Simulation summary

Compound & Space group & System & experimental value & Functional & Remark & Result \\
\hline
MoAs2 & Cmc21 & - & - & MS0 & doubtful: it includes the strain energy of another functional's geometry & energy of formation -0.24 eV/atom \\
WAlB & Cmcm & - & - & vdW-DF2 & - & theoretical band gap 0.00 eV \\
Bi2OS2 & P4/nmm & - & optical gap 0.99 eV (from a Tauc plot that assumes a direct transition, at an unstated temperature, by diffuse reflectance, on a powder) & LAK & - & theoretical smallest direct gap 1.396 eV \\
NaCa2PO & P4/mmm & - & - & SOGGA & doubtful & mean electronic relative permittivity 7.645; long-wavelength refractive index (mean over directions) 2.765 \\
ZrIrAgIn & F-43m & fixed ZrIrCuIn cell & - & MACE-MPA-0 (machine-learned potential) & - & lowest optical phonon at the zone centre (negative if imaginary) 91.02 cm⁻¹ \\
CuPN2 & I-42d & -2.4% strain applied along the [001] axis & - & r2SCAN meta-GGA & - & energy relative to the unstrained cell 3.689 meV/atom; uniaxial stress, positive in tension -4.998 GPa \\
Be4SO3 & Amm2 & +2% biaxial strain in (001), no Poisson relaxation & - & DFT (PBEsol) & without LO-TO splitting & top optical phonon 870 cm-1 \\
Ca4Au2AsP & P2/m & - & - & DFT (PBEsol) & - & energy of formation -0.86 eV/atom \\
W2SiGe & Cmmm & - & - & DFT (PBEsol) & without LO-TO splitting & top optical phonon 393 cm-1 \\
Nb6Pt3CuNi2 & C2/m & at 20 GPa & - & r²SCAN+SOC & - & volume 14.1 Å³/atom \\
Au5SiP & P4/mmm & - & - & HSE06 hybrid DFT & doubtful: it includes the strain energy of another functional's geometry & energy of formation 0.24 eV/atom \\
Y3CuSnS7 & P63 & (0001)-plane biaxial strain: +3% & - & DFT (PBEsol) & without LO-TO splitting & top optical phonon 407 cm-1 \\
Ca3SnSe4 & P4/mmm & -2.4% biaxial strain in (001), no Poisson relaxation & - & r2SCAN meta-GGA & - & energy relative to the unstrained cell 14.58 meV/atom; mean in-plane stress, positive in tension -3.924 GPa \\
MoTaS2Se2 & P-6m2 & - & - & rVV10 & - & energy of formation -0.88 eV/atom \\
BeZn4Se3Te2 & Imm2 & -1% strain applied along the [010] axis & - & r2SCAN meta-GGA & - & volume 23.7 Å³/atom \\
Fr2Na3Br4Cl & C2/m & - & - & DFT (PBEsol) & - & shear modulus (Hill average) 7.63 GPa; Young's modulus (Hill average) 19.87 GPa; highest zone-centre vibration of the computed cell 185.1 cm⁻¹; energy of mixing from Fr2Na3Br5 and Fr2Na3Cl5 in the C2/m structure -1.808 meV/atom; Poisson's ratio (Hill average) 0.303; longitudinal speed of sound in a polycrystal 2.521 km/s \\
InGa3PSb2As & Pmm2 & -2% strain applied along the [001] axis & - & r²SCAN+D3(BJ)-ATM & - & volume 25.9 Å³/atom \\
RbLiTeI6 & P312 & - & - & HISS & - & mean electron mass 1.85 m_e \\
ScTlSSe & P-6m2 & - & - & r2SCAN meta-GGA & - & theoretical smallest direct gap 1.744 eV \\
RuAgZn2 & Fm-3m & - & - & r2SCAN meta-GGA & - & density of states within about 0.2 eV of the Fermi level 0.336 states/eV per atom; mean Fermi velocity 5.742 10⁵ m/s; Drude plasma energy (mean over directions) 4.908 eV; resistivity times mean free path, ρλ (mean over directions) 15.11 10⁻¹⁶ Ω m² \\
Zn2SnPbSb4 & I-4 & under an applied pressure of 1.5 GPa & - & r2SCAN meta-GGA & without LO-TO splitting & top optical phonon 210 cm-1 \\
TiSnO4 & I-4m2 & - & - & r²SCAN+D3(BJ)-ATM & without LO-TO splitting & top optical phonon 787 cm-1 \\
Ir4In4AlB & C2/m & - & - & PET-OMAD-S (machine-learned potential) & - & volume 16.5 Å³/atom \\
Ta2V3Ni & R-3m & - & - & vdW-DF-cx & - & volume 14.2 Å³/atom \\